DFT results

At the GGA-PBEsol level, Ga<sub>2</sub>Al<sub>5</sub>As<sub>7</sub> (C2, #5) (ε<sub>biax</sub> = +3% in the (100) plane, all other strains zero) (remark: doubtful) shows an energy relative to the unstrained cell of 19.86 meV/atom.
According to HSE06@PBE, WMoS<sub>2</sub>Se<sub>2</sub> (P-6m2, #187) ((0001) biaxial strain, ε = -3%) has a computed smallest direct gap of 1.823 eV. In the lab, WMoS2Se2 (alloy, P63/mmc) shows an optical gap of 1.74 eV (nanostructure, UV-Vis absorbance).
At the GGA-PBE level, Ag<sub>4</sub>CuNiSn<sub>2</sub> (Pm, #6) ((100) biaxial strain, ε = +2.4%) shows a density of states within about 0.2 eV of the Fermi level of 0.375 states/eV per atom, an energy relative to the unstrained cell of 5.458 meV/atom and a mean in-plane stress, positive in tension of 2.197 GPa.
At the PET-MAD-S 1.6 (machine-learned potential) level, NaZnGa<sub>8</sub> (C2/m, #12) shows a lowest optical phonon at the zone centre (negative if imaginary) of 13.59 cm⁻¹.
According to PBE+D3, ordered Mg<sub>0.25</sub>Cd<sub>0.75</sub>Te (P3m1, #156) (under uniaxial strain of +1% in the [11-20] direction) has an energy relative to the unstrained cell of 0.364 meV/atom and a uniaxial stress, positive in tension of 0.305 GPa.
At the r²SCAN level, Ba<sub>3</sub>ZrTi<sub>2</sub>O<sub>9</sub> (Pmm2, #25) (+2% [001] uniaxial strain, lateral dimensions fixed) (remark: doubtful) shows a hole mass (harmonic mean over directions) of 1.400 m_e.
According to GGA-PBE, Mn<sub>6</sub>RuPdN<sub>2</sub> (P4/mmm, #123) (ε<sub>biax</sub> = +1.5% in the (001) plane, all other strains zero) (remark: doubtful) has a mean distance to the nearest neighbour of 2.110 Å, a shortest distance from Mn to its first shell of neighbours of 1.938 Å and a longest distance from Mn to its first shell of neighbours of 1.975 Å.
According to r²SCAN, ZrOs<sub>2</sub> (P6<sub>3</sub>/mmc, #194) (ε<sub>biax</sub> = +2.4% in the (0001) plane, all other strains zero) has a density of states within about 0.4 eV of the Fermi level of 0.923 states/eV per atom, an energy relative to the unstrained cell of 37.04 meV/atom and a mean in-plane stress, positive in tension of 13.77 GPa.
At the GGA-PBEsol level, tin (P4/nmm, #129) (under uniaxial strain of -2% in the [001] direction) shows a density of 7.041 g/cm³, a mean distance to the nearest neighbour of 3.034 Å, a shortest distance from Sn to its first shell of neighbours of 3.034 Å, a longest distance from Sn to its first shell of neighbours of 3.041 Å and a mean transverse strain of 8.066 %. In experiments on unstrained Sn (white tin, I41/amd), the density is 7.29 g/cm³ (288 K).
According to DFT-LDA, galaxite (manganese aluminate) (remark: not the ground state) has a largest spin moment on one atom of 4.439 μB. As measured, it has an ordered moment of 3.58 μB (spinel, for Mn, 4.2 K, tetrahedral site, inversion 0.042, not corrected for inversion, neutron diffraction).
At the rSCAN level, Sr<sub>2</sub>SnTiO<sub>6</sub> (Fm-3m, #225) shows a volume of 12.6 Å³ per atom.
At the GGA-PBE level, ordered Hg<sub>0.5</sub>Zn<sub>0.5</sub>Se (P3m1, #156) ((0001) biaxial strain, ε = -1%) shows a computed band gap of 0.00 eV.
According to DFT-LDA, NbSeTe (P3m1) (remark: doubtful: it includes the strain energy of another functional's geometry) has a formation energy of -0.65 eV per atom.
According to GGA-PBE, a two-dimensional structure of ordered TiS<sub>1.5</sub>Se<sub>0.5</sub> (+2% uniaxial strain along the shortest lattice vector, other dimensions fixed) has an electron affinity of 5.92 eV.
According to PW91, layered hexagonal aluminum nitride (initial space group P63/mmc) has a volume of 9.9 Å³ per atom. In experiments on AlN (P63mc), the volume is 10.43 Å³/atom (diffraction).
According to GGA-PBEsol, α-manganese arsenide (P6<sub>3</sub>/mmc, #194) has a density of states within about 0.2 eV of the Fermi level of 0.692 states/eV per atom, a mean Fermi velocity of 3.375 10⁵ m/s, a spin polarisation near the Fermi level of -18.87 % and a largest spin moment on one atom of 2.901 μB. As measured, it has an ordered moment of 3.4 μB (NiAs type, for Mn).
At the SevenNet-0 (machine-learned potential) level, AgCuAl<sub>2</sub> (P3m1, #156) shows a bulk modulus of 102 GPa.
At the r²SCAN level, Sr<sub>2</sub>ScMnO<sub>5</sub>F (Pmmm, #47) (remark: not the ground state; doubtful: it includes the strain energy of another functional's geometry) shows a formation energy of -3.14 eV per atom.
According to DFT-LDA, NaCuAs (P6<sub>3</sub>/mmc, #194) has a density of states within about 0.2 eV of the Fermi level of 0.614 states/eV per atom.
At the MACE-MPA-0 (machine-learned potential) level, NdMn<sub>2</sub>Si<sub>2</sub> (I4/mmm, #139) (+2.25% [110] uniaxial strain, lateral dimensions fixed) shows an energy relative to the unstrained cell of 4.920 meV/atom and a uniaxial stress, positive in tension of 4.087 GPa.
According to GGA-PBE, ScBN2 (P-6m2) (on the lattice of AlBN2) has a computed band gap of 0.00 eV.
According to GFN1-xTB (tight binding), a two-dimensional structure of W<sub>3</sub>SSe<sub>5</sub> has a computed band gap of 2.07 eV.
According to B3LYP, In<sub>3</sub>Ga<sub>2</sub>P<sub>3</sub>As<sub>2</sub> (R3m, #160) (at 2 GPa) has a computed band gap of 1.25 eV.
According to optB88-vdW, ordered In<sub>0.25</sub>Ga<sub>0.75</sub>Sb (P-43m, #215) ((111) biaxial strain, ε = -2.25%) (remark: doubtful: it includes the strain energy of another functional's geometry) has an energy relative to the unstrained cell of 9.429 meV/atom.
According to PET-OMAD-S+D3(BJ) (machine-learned potential), K<sub>2</sub>Sn<sub>2</sub>AsSb (P3m1, #156) (+2% [1-100] uniaxial strain, lateral dimensions fixed) has an energy relative to the unstrained cell of 1.857 meV/atom and a uniaxial stress, positive in tension of 0.950 GPa.
At the r²SCAN level, Ti<sub>2</sub>NbCN<sub>2</sub> (P-3m1, #164) (ε<sub>biax</sub> = -4.5% in the (0001) plane, all other strains zero) (remark: doubtful: the k-mesh, or the interpolation on it, may be too coarse) shows a density of states within about 0.2 eV of the Fermi level of 0.324 states/eV per atom.
According to DFT-LDA, ilmenite cadmium metastannate (R-3, #148) has a mean electron effective mass of 0.18 electron masses.
According to rev-vdW-DF2, ZrSeTe (P-6m2, #187) has a formation energy of -0.98 eV per atom.
At the DFT-LDA level, PbSi2C2Sn (P3m1) (remark: doubtful: it includes the strain energy of another functional's geometry) shows a formation energy of 0.07 eV per atom.
At the PET-OMAD-S (machine-learned potential) level, scandium aluminate (R32, #155) ((10-10) biaxial strain, ε = +0.75%) shows an energy relative to the unstrained cell of 1.269 meV/atom and a mean in-plane stress, positive in tension of 2.648 GPa.
At the r²SCAN level, ordered Si<sub>1.5</sub>Ge<sub>0.5</sub>C (P3m1, #156) shows a volume of 13.1 Å³ per atom.
At the PBEsol+U level, cubic barium titanate (under uniaxial strain of +2% in the [001] direction) shows a mean electron effective mass of 0.62 electron masses. As measured, BaTiO3 (P4mm) has an electron mass of 6.5 m_e (n-type).